Simulation summary

* A-type Lu2O3 in P-3m1: PBEsol+SOC theoretical band gap 3.73 eV [experimental value: Lu2O3 (Ia-3): band gap 5.5 eV (optical edge)]
* AlWN3 in Pmc21: DFT (PBEsol) extinction coefficient at 193 nm 1.556